Ru3Sc4Si, film, in (110) orientation,, about 9 Å thick (on the ordered crystal's own axes), with Ir for the outermost Ru by HSE03 => theoretical band gap 0.00 eV
dimagnesium silicate (space group Fddd), (001)-oriented surface, 5.4 Å film by PBEsol => theoretical band gap 3.33 eV [observed: bulk Mg2SiO4 (Pnma): optical gap = 8.4 eV (optical absorption and reflectivity)]
CsI6MnRb (space group F-43m) by HSE06 => theoretical band gap 0.00 eV
AgAu2SrZn2 (space group P-3m1) by HSE12s => theoretical band gap 0.00 eV
Ni2PtF8 (space group C2/m), (100) surface, 9.2 Å film by HISS (remark: not the ground state) => theoretical band gap 5.12 eV
Cl6CsRbSr2 (space group Cmmm) by HSE06 => theoretical band gap 6.37 eV
AlLaZn (space group Imm2), (100)-oriented surface, 6.9 Å film by r²SCAN+D4 => theoretical band gap 0.00 eV
Ag2CrCs2Te4 (space group C2/m) by r2SCAN => theoretical band gap 0.00 eV
Ge5O12Si (space group Cm) by PBEsol => theoretical band gap 3.23 eV
AuV (space group P21/m), (010)-oriented surface, 8.2 Å film by HSE06 => theoretical band gap 0.00 eV
Cu3HfZr (space group Cmcm) by LDA+SOC => theoretical band gap 0.00 eV
CuHfSc2, film, in (110) orientation,, about 9 Å thick (on the ordered crystal's own axes), with Au for the outermost Cu by HISS => theoretical band gap 0.00 eV
AlBa2GaPd6 (space group R-3), (11-20)-oriented surface, 10.0 Å film by HSE06 => theoretical band gap 0.00 eV
Ag5Cu3 (space group C2/m), (100)-oriented surface, 9.0 Å film by r2SCAN => theoretical band gap 0.00 eV
Zr2Al3 (space group P4/m), (110) surface, 14.0 Å film by HSE12s => theoretical band gap 0.00 eV
CuErGe (space group P63mc) by PBEsol+SOC => theoretical band gap 0.00 eV
Ga3N2P (space group Imm2) by r²SCAN+D3(BJ) => theoretical band gap 0.53 eV
LiLa2NbO6 (space group P21/c), (010) surface, 11.5 Å film by HISS => theoretical band gap 5.52 eV
Hf3MnZr2 (space group Cmmm) by HSE06 => theoretical band gap 0.00 eV
C2NTi6 (space group P42/mnm) by PBEsol+DMFT => theoretical band gap 0.00 eV
Al3La3Si (space group Imm2), (010)-oriented surface, 6.6 Å film by HSE12+SOC => theoretical band gap 0.00 eV
Ga2BiSb (space group P-4m2) by PBEsol => theoretical band gap 0.00 eV
Al3CuRu2 (space group P4/nmm) by HSE06 => theoretical band gap 0.00 eV
Mn2Au4Pd3 (space group C2/m) by HSE03 (remark: not the ground state) => theoretical band gap 0.00 eV
Ba2Br2HgO2 (space group C2/m), (010)-oriented surface, 8.5 Å film by HSE06 => theoretical band gap 4.44 eV
AsRuTe (space group P21/c), (001)-oriented surface, 11.7 Å film by HSE06 => theoretical band gap 0.00 eV
Ba4OP2 (space group Cmce), (110)-oriented surface, 16.2 Å film by HISS+SOC => theoretical band gap 1.62 eV
SnTe3 (space group P4/nmm), (101) surface, 8.3 Å film by HSE06 => theoretical band gap 0.00 eV
Sc6RhAs2 (space group P-62m) by HSE06 => theoretical band gap 0.00 eV
CrLiSe2 (space group P-3m1), (10-10)-oriented surface, 9.5 Å film by LDA+U (remark: doubtful: the gap is so narrow that the bands may be crossed or inverted) => theoretical band gap 0.10 eV
Al4AsInP4 (space group Imm2), (100)-oriented surface, 7.9 Å film by PBEsol => theoretical band gap 1.10 eV
GeRhY (space group Pnma) by LDA => theoretical band gap 0.00 eV